Simulation summary

Compound & Symmetry & Case & Functional & Remark & Result & measured \\
\hline
Cr2C & P-3m1 & (10-10) surface, 4.9 Å film & PBEsol & doubtful & average nearest-neighbor distance 1.917 angstrom; height difference between the highest and lowest nuclei in the film 3.315 angstrom; closest atom–atom distance 1.886 angstrom & - \\
ZrSnSSe3 & P3m1 & As(Se) (site 2 of 3), -1% (0001) epitaxial strain, dopant fraction 1/12 & PBE+D3(BJ) & - & cell length a 3.722 angstrom; unit-cell parameter c 11.76 angstrom; doped-site bond distance d_avg, averaged over the 3 nearest neighbours 2.709 angstrom; ΔV/V (per-atom volumes) -2.384 % & - \\
Sn2F3I & Cmcm & (110) surface, 4.1 Å thick film & PBEsol+D3 & - & EA 2.79 eV & - \\
orthorhombic-I zirconia & Pbca & - & LAK & doubtful: it includes the strain energy of another functional's geometry & heat of formation -3.80 eV atom⁻¹ & ZrO2 (phase not stated): formation enthalpy -258.2 kcal/mol (298 K) \\
YSc6N7 & C2/m & - & PET-MAD-S 1.6 (machine-learned potential) & - & heat of formation -2.17 eV atom⁻¹ & - \\
CdIn2S4 & Fd-3m & - & PBEsol & - & average volume per atom 22.8 Å³/atom & volume 22.48 Å³/atom (diffraction) \\
In2GaP2As & Imm2 & (010) surface, 6.2 Å thick film & PBE & - & ionization potential (IP) 4.99 eV & - \\
Ga & Cmce & (010) surface, 15.5 Å film & MS2 & doubtful & density of states within about 0.2 eV of the Fermi energy 0.490 states/eV per atom & - \\